* Cu3Au-type MnPt$_{3}$: r2SCAN volumetric mass density 17.80 g/cc, formation energy with respect to competing phases -37 meV per atom, cohesion energy 5.58 eV atom⁻¹, Fermi-level density of states 0.72 per eV per atom
* CaRuO$_{4}$ in #88, (001) surface plane, slab: large: RPBE (remark: relaxed again to a volume 10% larger than its try's) RPBE adsorption energy of Cl 0.39 eV
* Ni$_{7}$GeSi$_{16}$ in #225, (210) surface plane, NSP calculation: r2SCAN γ$_{surf}$ 1.05 J m⁻²
* orthorhombic Cs₂AgNbSe₄ in Fddd: r²SCAN+rVV10 volumetric mass density 4.71 g/cc, formation energy with respect to competing phases -24 meV per atom, cohesion energy 3.91 eV atom⁻¹
* zinc-blende BePo in F-43m: r²SCAN+rVV10 minimum surface energy among terminations of the (001) plane 0.477 J m⁻²
* rucklidgeite (PbBi2Te4) in R-3m, neutral Te vacancy: r²SCAN+rVV10 ΔM$_{tot}$ per vacancy 0.00 μ_B
* TiV3O9 in Cc, element: O, u: V 2: r²SCAN+U with 2 eV on V O vacancy formation energy E$_{vac}$ at the surface 1.95 eV
* Hf$_{3}$Cu$_{2}$Ge$_{3}$ in #63: r2SCAN volumetric mass density 11.21 g/cc, formation energy with respect to competing phases 27 meV per atom, cohesion energy 5.41 eV atom⁻¹, Fermi-level density of states 0.43 per eV per atom
* Li$_{3}$VO$_{4}$ (lithium orthovanadate) in #31: r2SCAN cell volume per atom 10.5 Å^3/atom; vs observed: volume = 10.65 Å³/atom (diffraction)
* Ba2AgScO4 in P4/mmm: G0W0 from r²SCAN (with r²SCAN's spin-orbit coupling added) calculated min. direct gap (G0W0, incl. SOC) 3.51 eV, calculated energy difference between the lowest direct and fundamental quasiparticle gaps (G₀W₀ including spin–orbit coupling) 0.17 eV
* CdZnSi2P4 in I-4, Sb on P's site: r²SCAN, against HSE06's band edges donor ionization energy 1.89 eV, deepest defect level measured from the nearest band edge 0.25 eV
* rock-salt cadmium oxide: r²SCAN+rVV10 calculated band gap 0.08 eV; vs observed: band gap = 0.84 eV (rocksalt, 300 K, indirect)
* HfMo in #221, (110) surface plane: r²SCAN+rVV10 work function φ 4.61 eV
* Ho3GeTe2 in Fddd: r²SCAN+rVV10 modulus of rigidity (G) 45 GPa, Young's modulus E 111 GPa
* KLiMgTe2 in P2/m: the study of doping limits (r²SCAN, against HSE06's band edges) p-type doping limit relative to the valence band maximum 0.60 eV, n-type doping limit below the conduction band minimum 0.362 eV
* Ba$_{3}$YCr$_{4}$(PO$_{4}$)$_{8}$ in #5, pH: 7: a Pourbaix diagram (r²SCAN+U, with tabulated energies of ions and oxides) aqueous decomposition free energy ΔG$_{pbx}$ at 1.23 V and pH 7 0.17 eV atom⁻¹, fraction of non-O, non-H atoms dissolved or released as gas at pH 7 and 1.23 V 50 %, Pilling–Bedworth ratio for the O-containing solids formed at pH 7 and 1.23 V 0.6